| Compound | Symmetry | Case | Functional | Remark | Result | experimental value |
|---|---|---|---|---|---|---|
| PdAl3F12 | P-1 | (-111) surface | r2SCAN | - | surface energy σ 0.89 J m⁻² | - |
| ZrCuSiAs-type ZnLaAsO | - | - | HSE06 | - | calculated E_g^dir 1.32 eV; calculated band-gap energy (incl. SOC) 1.20 eV | band gap = 1.5 eV (tetragonal ZrCuSiAs-type, quoted from earlier work) |
| Nb6O | Fddd, No. 70 | - | r2SCAN | - | average volume per atom 16.4 Å³/atom | - |
| PtRb2I6 (111) surface | Fm-3m, No. 225 | against: TiO2 | band alignment (HSE06, as a correction to r2SCAN+rVV10) | about 0.6 eV more on a face of like energy | HSE06 valence band offset E_v(rutile TiO2) − E_v(material) -2.39 eV; lower of the electron and hole barriers from rutile TiO2 at the HSE06 level -2.39 eV | - |
| Sr5NiPt2Zn2 | Cmcm | (041) surface, no spin | r2SCAN | - | surface energy σ 0.47 J m⁻² | - |
| Li3TeF | Pm-3m, No. 221 | - | r2SCAN | - | hydrogenic acceptor binding energy 22.6 meV; effective acceptor Bohr radius a_A 13.6 angstrom; E_b (hydrogenic donor) 25.72 meV; effective donor Bohr radius a_D 12.5 angstrom; total (electronic + ionic) dielectric constant ε_0 for screening of a point charge 21.8 | - |
| Zr5SnB8Bi | P3m1, No. 156 | - | r2SCAN+rVV10 | - | ΔH_f -0.88 eV per atom | - |
| SrPtSb | P-6m2 | (0001) surface | r2SCAN | - | electron work function 1.72 eV | - |
| SnSe2 (101) surface | I-42d, No. 122 | - | r2SCAN | - | DFT-r2SCAN adsorption energy of atomic hydrogen -0.49 eV | - |
| Ni3Ca2O8 | C2/m, No. 12 | - | r2SCAN+U+rVV10 | - | average volume per atom 10.9 Å³/atom | - |
| Cs6K6Ge8Ta6Si4O45 | C2, No. 5 | - | r2SCAN | - | net magnetic moment μ 0.00 μ_B/atom | - |
| alumotantite (TaAlO4) | - | (111) slab | r2SCAN | - | surface energy σ 1.49 J m⁻² | - |
| Y5O4 | P63/mmc, No. 194 | - | r2SCAN | - | calculated E_gap 0.00 eV | - |
| TiGeSi | Cmcm, No. 63 | - | PBEsol | - | average volume per atom 14.8 Å³/atom | - |
| AlNiCu2 (111) surface | P4/mmm, No. 123 | - | r2SCAN | on (111), next to Cu and Ni | DFT-r2SCAN energy of side-by-side H2 dissociation products -1.01 eV | - |
| Sn3Si2O25P6 (0001) surface | R-3, No. 148 | - | r2SCAN | may be polar | surface energy σ 1.05 J m⁻² | - |
| Lu2Pb2O7 (310) surface | Fd-3m, No. 227 | - | r2SCAN | - | electron work function 5.34 eV | - |
| Y2GeSi (111) surface | P21/m, No. 11 | - | r2SCAN | - | electron work function 3.65 eV | - |
| Ti2YO4 | Cmcm, No. 63 | - | r2SCAN | - | largest atomic magnetic moment 0.22 μ_B; saturation magnetisation μ_0M_s 0.00 T; energy by which FM order is favored over the best competing order -26 meV per magnetic atom | - |
| Ti12GeW2O32 | Fmmm, No. 69 | - | HSE06 | - | calculated E_gap 3.49 eV | - |
| Th4Ge3 (310) surface | I-43d, No. 220 | - | r2SCAN | - | surface energy σ 1.29 J m⁻² | - |
| Al2MgGeAs4 | I-42m, No. 121 | neutral Va_Ge, μ_Ge at the Ge-rich limit | r2SCAN | - | defect formation enthalpy ΔH_f 3.09 eV | - |
| Cd2Mg3Ag2I12 | P2/m, No. 10 | - | HSE06 | - | calculated E_g^dir 3.35 eV; ρ 4.64 g/cm^3; formation energy ΔE_cp relative to the most competing phases 27 meV/atom | - |
| LaNiGa | P4/nmm | interstitial H | r2SCAN | in a cell of 12 atoms | single-atom hydrogen binding energy in the host 0.68 eV; effective volume of one added hydrogen atom 2.8 Å3 | - |
| CoCrO3 | R3c | - | r2SCAN | - | modulus of rigidity (G) 136 GPa; E 346 GPa | - |
| CdMg4TeSe4 | Imm2, No. 44 | - | HSE06 | - | calculated E_gap 2.34 eV | - |
| MgZnO2 | Cmmm | (110) surface | band alignment in G0W0 (on r2SCAN's bands) | - | IP (G0W0) 8.10 eV; EA (G0W0, most stable surface) 3.45 eV | - |
| CrSi11O25 | P2 | - | HSE06 | - | calculated E_gap 2.54 eV | - |
| AlCuLi (11-20) surface | P3m1, No. 156 | - | PBEsol | - | surface energy σ 1.17 J m⁻² | - |
| SbAsS3 | P21/c | - | r2SCAN+rVV10 | - | net magnetic moment μ 0.00 μ_B/atom | - |
| Zn2PCl | I-42d, No. 122 | - | HSEsol | - | calculated E_g^dir 2.96 eV; ρ 3.80 g/cm^3; formation energy ΔE_cp relative to the most competing phases 33 meV/atom | - |
| Tl2Hf4N3 | R-3m | - | r2SCAN | - | bulk modulus 146 GPa | - |